DFT results

| Compound | Space group | Case | measured | Theory | Remark | Result |
|---|---|---|---|---|---|---|
| BaSbBiO₆ | #149 | - | - | r2SCAN+D3(BJ)-ATM | without LO-TO splitting | highest optical phonon frequency at Γ 643 1/cm |
| yttrium rhodium lead silicide (Y₄Rh₄PbSi₃) | #107 | - | - | HSE06 hybrid DFT | - | density of electronic states g(E) within roughly 0.4 eV on either side of the Fermi level 0.427 states/eV per atom |
| AlGaMgSeS₂Te | #1 | +1.6% biaxial (001) strain at constant perpendicular cell length | - | SOGGA | - | calculated Eg 1.85 eV |
| SrMgPdZn intermetallic | #160 | - | - | MACE-MPA-0 (machine-learned potential) | - | C44 12.20 GPa; VRH Poisson's ratio 0.290; polycrystalline P-wave velocity 3.344 km/s; polycrystalline transverse sound velocity 1.818 km/s; ΘD (elastic) 205.8 K |
| Pd₅PtAg₂ intermetallic | #10 | - | - | GGA-PBEsol | - | average volume per atom 15.0 Å³ per atom |
| SrCdZn2Sn | Imm2 | - | - | GGA-PBEsol | - | min. optical phonon freq. at Γ (imag. as negative) 54.34 1/cm; electron-phonon interaction constant lambda 0.528; electronic MFP λe (T = 300 K) 6.979 nm |
| Ga₄HgAs₄Se | #160 | - | - | rSCAN | doubtful: it includes the strain energy of another functional's geometry | heat of formation -0.41 eV per atom |
| ordered Ta₀.₂Nb₀.₈ | #139 | - | Ta0.2Nb0.8 (alloy, Im-3m): Debye temperature = 257 K (calorimetric, low-temperature specific heat) | GGA-PBEsol | - | (ρλ)_ab 4.107 10⁻¹⁶ Ω m²; ρ0 × λ (∥ c) 4.631 10⁻¹⁶ Ω m²; VRH Poisson's ratio 0.406; polycrystalline P-wave velocity 4.756 km/s; polycrystalline transverse sound velocity 1.888 km/s; ΘD (elastic) 245.1 K |